LaCrO3 [R-3c]; PBE (remark: not the ground state); formation energy -2.8 eV/atom; vs measured: LaCrO3 (Pnma): formation enthalpy = -1536 kJ/mol (298.15 K, from solid-state cell emf measured at 875-1175 K)
Rh2CdSn [Fm-3m]; PBEsol; mean nearest-neighbor separation 2.757 Å; lattice constant a 6.367 Å; average of the 8 shortest interatomic distances from the Cd site 2.757 Å